Simulation summary

[rev-vdW-DF2] CdGe2SnO5 (P3m1): ρ = 5.689 g/cm3, average nearest-neighbour interatomic distance = 2.115 angstrom, unit-cell parameter a = 3.323 angstrom, unit cell dimension c = 13.93 angstrom, average distance from the Cd site to its 3 nearest neighbors = 2.074 angstrom
[DFT-PBE] hexagonal Al1 Ga2 P3 (P63mc): ρ = 3.439 g/cm3, average nearest-neighbour interatomic distance = 2.382 angstrom, unit-cell parameter a = 3.884 angstrom, unit cell dimension c = 19.18 angstrom, average distance from the P site to its 4 nearest neighbors = 2.384 angstrom
[DFT-r2SCAN] rock-salt LaS (Fm-3m): ρ = 5.577 g/cm3, average nearest-neighbour interatomic distance = 2.941 angstrom, unit-cell parameter a = 5.883 angstrom, average distance from the La site to its 6 nearest neighbors = 2.941 angstrom [measured: density = 5.75 g/cm³ (293 K), a = 5.84 Å (rock-salt)]
[DFT-PBE] BiRuO3 (R3c): ρ = 9.627 g/cm3, average nearest-neighbour interatomic distance = 2.129 angstrom, unit-cell parameter a = 5.795 angstrom, unit cell dimension c = 12.74 angstrom, average distance from the Ru site to its 6 nearest neighbors = 2.072 angstrom
[DFT-PBEsol] monoclinic Ge2 Mg1 O6 Zn1 (Cm): ρ = 5.001 g/cm3, average nearest-neighbour interatomic distance = 1.808 angstrom, unit-cell parameter a = 12.74 angstrom, b-axis length = 3.038 angstrom, unit cell dimension c = 5.800 angstrom, β (conventional cell) = 101.8 degrees
[DFT-PBEsol] monoclinic Cd1 Mn2 O3 (C2/m), no spin: ρ = 7.422 g/cm3, average nearest-neighbour interatomic distance = 2.027 angstrom
[DFT-PBEsol] tetragonal O5 Pb3 Ti1 (I4/mcm): ρ = 9.043 g/cm3, average nearest-neighbour interatomic distance = 2.127 angstrom, unit-cell parameter a = 6.911 angstrom, unit cell dimension c = 11.53 angstrom, average distance from the Pb site to its first coordination shell = 2.772 angstrom
[DFT-PBE] B2 iron monoaluminide, +0.8% biaxial strain in the (001) plane: ρ = 5.750 g/cm3, average nearest-neighbour interatomic distance = 2.495 angstrom, shortest center-to-vertex distance in the Al coordination polyhedron = 2.495 angstrom, d_max from Al to its first coordination shell = 2.495 angstrom, strain along the (001) plane normal = -0.824 % [measured: unstrained FeAl (Pm-3m): density = 5.6 g/cm³]
[PBE+D3(BJ)] rhombohedral antimony trisulfide (Sb2S3) (R-3m): ρ = 4.780 g/cm3, average nearest-neighbour interatomic distance = 2.705 angstrom, unit-cell parameter a = 3.879 angstrom, unit cell dimension c = 27.18 angstrom, average distance from the S site to its first coordination shell = 2.766 angstrom [measured: Sb2S3 (stibnite, Pnma): density = 4.63 g/cm³ (calculated from X-ray cell)]
[DFT (LDA)] cubic silver sulfide (Ag2S) (Pn-3m): ρ = 5.646 g/cm3, average nearest-neighbour interatomic distance = 2.279 angstrom, unit-cell parameter a = 5.263 angstrom, average distance from the S site to its 4 nearest neighbors = 2.279 angstrom [measured: Ag2S (acanthite, P21/c): density = 7.3 g/cm³ (specific gravity)]
[DFT-PBEsol] orthorhombic Al1 Cu1 Rh1 (Pmmm): ρ = 6.815 g/cm3, average nearest-neighbour interatomic distance = 2.473 angstrom, unit-cell parameter a = 2.822 angstrom, b-axis length = 4.012 angstrom, unit cell dimension c = 4.162 angstrom, average distance from the Cu site to its 10 nearest neighbors = 2.727 angstrom
[DFT-PBEsol] trigonal N2 Ti1 Zr1 (P-3m1): ρ = 6.348 g/cm3, average nearest-neighbour interatomic distance = 2.188 angstrom, unit-cell parameter a = 3.050 angstrom, unit cell dimension c = 5.426 angstrom, average distance from the Ti site to its 6 nearest neighbors = 2.152 angstrom
[DFT-PBE] SnPSe3 (P21/c): ρ = 4.714 g/cm3, average nearest-neighbour interatomic distance = 2.355 angstrom, unit-cell parameter a = 6.959 angstrom, b-axis length = 7.867 angstrom, unit cell dimension c = 12.03 angstrom, β (conventional cell) = 124.2 degrees [measured: density = 5.056 g/cm³ (single crystal, calculated from X-ray cell), a = 6.81, b = 7.679, c = 11.706 Å (diffraction structure determination, on the paper's own axes)]
[DFT-PBE] LaNiLi (P-62m): ρ = 5.447 g/cm3, average nearest-neighbour interatomic distance = 2.806 angstrom, unit-cell parameter a = 7.289 angstrom, unit cell dimension c = 4.065 angstrom, average distance from the Li site to its 12 nearest neighbors = 3.052 angstrom
[rev-vdW-DF2] TiTaSeTe3 (P3m1): ρ = 7.373 g/cm3, average nearest-neighbour interatomic distance = 2.725 angstrom, unit-cell parameter a = 3.643 angstrom, unit cell dimension c = 13.53 angstrom, average distance from the Ti site to its 6 nearest neighbors = 2.693 angstrom
[DFT-PBE] rhombohedral C1 Ga1 Ge1 Nb1 (R3m): ρ = 5.899 g/cm3, average nearest-neighbour interatomic distance = 2.162 angstrom, unit-cell parameter a = 3.362 angstrom, unit cell dimension c = 21.33 angstrom, average distance from the Nb site to its 3 nearest neighbors = 2.089 angstrom